Simulation summary

We ran PET-OMat-S (machine-learned potential) on yttrium monoselenide (YSe) (Fm-3m, cubic) (lattice parameters set to YS values) and found that its bulk modulus B_0 is 132 GPa. Experimentally, YSe (Fm-3m) has a bulk modulus of 82 GPa (powder, high-pressure energy-dispersive XRD).
We ran PBE+D3(BJ) on WMo3S3Se5 (P3m1, trigonal) (-3% isotropic strain within the (0001) plane) and found that its out-of-plane strain ε_⊥ for the (0001) orientation is 1.160 %.
When a 2D sheet of NbWS2Te2 is calculated with r²SCAN, the calculated band gap is 0.00 eV.
When cubic cadmium(II) fluoride (under biaxial strain of +2.4% in the (111) plane, other dimensions fixed) is calculated with HSE06@PBE, the calculated band gap is 4.76 eV. Measurements on unstrained CdF2 (Fm-3m) find a band gap of 8.0 eV (approximate value).
We ran HSE06@PBE on CdSe (F-43m) (on the lattice of CdS) and found that its calculated band gap is 1.71 eV. Experimentally, unstrained CdSe (sphalerite, F-43m) has a band gap of 1.7 eV (300 K, direct).
We ran r²SCAN on Cu3Au-type TaIr3 and found that its density of states within about 0.2 eV of the Fermi energy is 0.318 states/eV per atom, its Fermi velocity averaged over the Fermi surface is 6.534 10⁵ m/s, its G_VRH is 220.8 GPa, its Young's modulus (Voigt–Reuss–Hill average) is 544.1 GPa, its elastic modulus C11 is 560.8 GPa and its elastic modulus C12 is 228.1 GPa.
We ran PET-MAD-S 1.6 (machine-learned potential) on δ2-molybdenum mononitride and found that its cell volume per atom is 10.0 A^3/atom. Experimentally, MoN (P63mc) has a volume of 10.01 Å³/atom (diffraction).
We ran PBEsol on a 2D sheet of Mo2SSe3 (under an in-plane biaxial strain of +1.5%) (remark: doubtful) and found that its electron affinity χ is 4.27 eV.